DFT results

Task: estimate the PET-OMat-S+D3(BJ) (machine-learned potential) result for Y4AlGaN6 (space group R3).
Answer: elastic Debye temperature 369.8 K

Q: What does PBE+rVV10L give for a neutral Mo vacancy in WMoSe4 (space group P-6m2) (24-atom cell)?
A: The calculated widest gap near the Fermi level is 0.229 eV and the calculated gap between filled and empty levels is 0.000 eV.
In the lab, Mo0.5W0.5Se2 (monolayer, P63/mmc) shows an optical gap of 1.63 eV (monolayer, 12 K, photoluminescence).

Task: estimate the PBE0@PBE result for a 2D slab of MoWS₃Se (space group Cm) (3 layers) (remark: doubtful).
Answer: ionization energy 6.16 eV

Q: What does PBE+D3 give for a neutral nitrogen vacancy (site 6 of 8) in ordered In₀.₆₂₅Al₀.₃₇₅N (space group Cm) (32-atom cell)?
A: The calculated widest gap near the Fermi level is 1.358 eV and the calculated gap between filled and empty levels is 0.000 eV.